Pt2NiPdGe4 (space group Pm), 1 + 1 superlattice
functional: GGA-PBE
mean distance from Ni to its 10 nearest neighbours: 2.683 Å
mean distance from Pd to its 10 nearest neighbours: 2.771 Å

gamma′-GaNi3
functional: GGA-PBE
lattice constant a: 3.586 Å
density: 8.850 g/cm³
mean distance to the nearest neighbour: 2.536 Å
mean distance from Ga to its 12 nearest neighbours: 2.536 Å
expt.: a = 3.582 Å (ordered Cu3Au type)

trigonal GaIn3Te2SeS (space group No. 156), 1:1 superlattice
functional: r²SCAN+D3(BJ)
volume: 30.6 Å³/atom

hexagonal CsCdBr3 (caesium cadmium bromide) (space group No. 194)
functional: GGA-PBEsol
electron effective mass: 0.31 m_e

trigonal Mn2SrBaO6 (space group No. 164), 2:2 superlattice
functional: GGA-PBE
remark: not the ground state
formation energy: -2.25 eV/atom

orthorhombic WMoGe2Si2 (space group No. 65), 1:1 superlattice
functional: r²SCAN
formation energy: -0.16 eV/atom

monoclinic NbTaPSbS2 (space group No. 8), 1:1 superlattice
functional: revPBE
remark: doubtful: the average over energy may be far from the value at the Fermi level itself, and can even change the other way
density of states within about 0.4 eV of the Fermi level: 0.390 states/eV per atom

monoclinic Sn4CuAgNiCo (space group No. 10), 1:1 superlattice
functional: GGA-PBE
density of states within about 0.4 eV of the Fermi level: 0.594 states/eV per atom

orthorhombic LuLa3 (space group No. 44)
functional: r²SCAN
formation energy: 0.04 eV/atom

tetragonal Sn2RbCsBr6 (space group No. 123), 1:1 superlattice
functional: LDA
shear modulus (Hill average): 9.97 GPa
Young's modulus (Hill average): 26.37 GPa
Poisson's ratio (Hill average): 0.323
longitudinal speed of sound in a polycrystal: 2.999 km/s
transverse speed of sound in a polycrystal: 1.534 km/s
elastic Debye temperature: 154.0 K

BP (boron phosphide), nanosheet, bilayer, 180° twist, B above a hollow site
functional: HSE
electron affinity: 4.13 eV

WTe2 (tungsten telluride), nanosheet, bilayer, 0° twist, Te atop Te
functional: LDA
electron affinity: 3.17 eV

monoclinic MoNbS4 (space group No. 8)
functional: LDA
remark: doubtful: it includes the strain energy of another functional's geometry
formation energy: -1.26 eV/atom

NiBr2 (nickel(II) bromide), nanosheet
functional: GGA-PBE
electron affinity: 5.10 eV

AlGaAsSb (space group Pm), 1 + 1 superlattice
functional: PET-OMAD-S (machine-learned potential)
volume: 25.8 Å³/atom

Bi2Te3, sheet, two layers, turned 180°, Te over Te
functional: LDA
electron affinity: 4.58 eV

hexagonal sodium phosphide (space group No. 194)
functional: GGA-PBEsol
density: 1.807 g/cm³
mean distance to the nearest neighbour: 2.865 Å
lattice constant a: 4.920 Å
lattice constant c: 8.763 Å
mean distance from P to its 11 nearest neighbours: 3.050 Å
expt.: density = 1.75 g/cm³ (Na3As type, X-ray density), a = 4.98, c = 8.8 Å (Na3As type)

BiSbSe2Te, nanosheet, 180°-twisted bilayer, Se-on-Sb stacking
functional: PBE+D3(BJ)
binding energy of the two layers: 0.388 J/m²

tetragonal NbZrCN (space group No. 99), 2:2 superlattice
functional: GGA-PBE
density of states within about 0.4 eV of the Fermi level: 0.388 states/eV per atom
shear modulus (Hill average): 159.3 GPa
Young's modulus (Hill average): 396.4 GPa

InGaTe2, sheet, two layers, turned 180°, Te over In
functional: LDA
calculated band gap: 0.76 eV

monoclinic AlGa3P2SbAs (space group No. 8), 1:1 superlattice
functional: GGA-PBE
hole mass (harmonic mean over directions): 0.154 m_e

hexagonal Zr4C2SeS (space group No. 187), 1:1 superlattice
functional: MACE-MPA-0 (machine-learned potential)
elastic Debye temperature: 513.0 K

BaAgAs (space group P63/mmc)
functional: GGA-PBE
volume: 28.9 Å³/atom
expt.: volume = 27.32 Å³/atom (diffraction)

orthorhombic NiPtGe2 (space group No. 31)
functional: LDA (VWN)
density of states within about 0.4 eV of the Fermi level: 0.345 states/eV per atom

tetragonal PdNi (space group No. 129), 2:2 superlattice
functional: GGA-PBEsol
density of states within about 0.4 eV of the Fermi level: 1.423 states/eV per atom
spin polarisation near the Fermi level: -49.93 %
largest spin moment on one atom: 0.735 μB
Drude plasma energy (mean over directions): 5.996 eV
Drude plasma energy (in the basal plane): 6.241 eV
Drude plasma energy (along c): 5.473 eV

monoclinic BiMg2Li2As (space group No. 11), 4:4 superlattice
functional: GGA-PBEsol
density: 4.819 g/cm³
mean distance to the nearest neighbour: 2.724 Å
lattice constant a: 7.048 Å
lattice constant b: 4.042 Å
lattice constant c: 16.76 Å
β of the conventional cell: 90.43 °

monoclinic CoZrHfP (space group No. 6), 1:1 superlattice
functional: GGA-PBEsol
density of states within about 0.4 eV of the Fermi level: 0.790 states/eV per atom

LiScSeS (space group P-6m2), 1 + 1 superlattice
functional: GGA-PBEsol
formation energy: -1.54 eV/atom

GaS (gallium(II) sulfide), nanosheet, parallel-stacked bilayer, S on top of Ga
functional: PBE+D3
electron affinity: 3.93 eV

monoclinic Cu2NiCoTi4 (space group No. 11), 2:2 superlattice
functional: GGA-PBEsol
density of states within about 0.4 eV of the Fermi level: 0.959 states/eV per atom
spin polarisation near the Fermi level: -14.92 %
largest spin moment on one atom: 1.010 μB

trigonal SnZrSe4 (space group No. 156)
functional: GW (G₀W₀@PBE)
calculated band gap: 0.87 eV

monoclinic Sn2Ge2SSe2Te (space group No. 6), 2:2 superlattice
functional: LDA
remark: doubtful: the gap is so narrow that the bands may be inverted
electron effective mass: 0.32 m_e